When Ag₆BiSbSe₆ in R3 is calculated with hybrid DFT (HSE06), the calculated energy gap is 1.42 eV.
When a nanosheet of BiSbSe₂Te in R3m (number of layers: 3) is calculated with r²SCAN+D4 (remark: doubtful), the conduction band minimum below the vacuum level is 4.65 eV.
We ran DFT (PBE) on BeCd₂Mg₂Te₅ in R3m and found that its second-order elastic constant C13 is 25.26 GPa, its second-order elastic constant C33 is 71.48 GPa, its second-order elastic constant C44 is 12.28 GPa, its Poisson's ratio (Hill) is 0.334, its longitudinal wave velocity of the polycrystalline aggregate is 3.457 km s⁻¹ and its transverse elastic wave velocity in the polycrystal is 1.728 km s⁻¹.
We ran DFT-LDA on In2Ga2SSe3 in Cm and found that its directionally averaged hole effective mass (harmonic mean) is 0.145 m_e.
When a (0 1 0)-oriented surface of B₂C₄Li in Amm2 (7.9 Å slab) is calculated with RPBE, the work function Φ is 5.76 eV.
We ran MACE-MPA-0 (machine-learned potential) on Cl substituting for O (site 1 of 3) in Ta2O5 in Pbam (1 in 20) (remark: doubtful: it relaxed to a cell whose proportions differ from the given one's by over 8%) and found that its substitution energy is 2.09 eV.
We ran DFT (PBEsol) on C₁₂Ge₂PbSi₉ in P3m1 and found that its mass per unit volume is 4.641 g/cc, its nearest-neighbor distance averaged over all atoms is 1.912 angstrom, its a-axis lattice constant is 6.322 angstrom, its unit cell dimension c is 7.745 angstrom, its average nearest-neighbor distance around Pb (CN = 4) is 2.150 angstrom and its average nearest-neighbor distance around Ge (CN = 4) is 1.977 angstrom.
When a film, in (11-20) orientation, of AlAs₂Ga (film thickness ~8 Å, {110}-oriented with respect to the parent cubic axes) is calculated with DFT (PBE), the IP is 5.12 eV.
When a (0 1 0)-oriented surface of hafnium(IV) silicate in Cmmm (9.8 Å slab) is calculated with DFT (PBEsol), the nearest-neighbor distance averaged over all atoms is 1.853 angstrom, the height difference between the highest and lowest nuclei in the film is 8.878 angstrom and the minimum nearest-neighbour distance is 1.730 angstrom.
When the (11-20) surface of GaAlPSb in R3m (8.2 Å film) is calculated with DFT (PBEsol), the conduction band minimum below the vacuum level is 4.21 eV.
We ran DFT (PBEsol) on Co₃La₂ in Cmce and found that its mean atomic volume is 18.1 Å³ per atom. In experiments on it, the volume is 19.59 Å³/atom (diffraction).
When a (1 0 0)-oriented surface of MoSi₆W₂ in C2/m (3.9 Å slab) is calculated with DFT (r2SCAN), the E_surf is 2.37 J/m^2.
We ran DFT-LDA on a (11-20)-oriented surface of HgSbTe₂ in P-6m2 (7.7 Å slab) (remark: doubtful) and found that its E_surf is 0.21 J/m^2.
When Al₂InO₆Y in R32 is calculated with DFT (PBEsol), the calculated energy gap is 2.17 eV.
We ran DFT (PBEsol) on a neutral missing Br atom (VBr) in Br₆MgSn₂ in P-31m (27-site supercell) and found that its mean outward NN displacement Δr around the defect is -0.210 angstrom and its maximum atomic displacement in the host lattice is 0.476 angstrom.
When a neutral missing Pb atom (VPb) (site 1 of 2) in O₉Pb₃Ti₂Zr in Pmm2 (30-site supercell) is calculated with DFT (PBE), the mean outward NN displacement Δr around the defect is 0.125 angstrom and the maximum atomic displacement in the host lattice is 0.733 angstrom.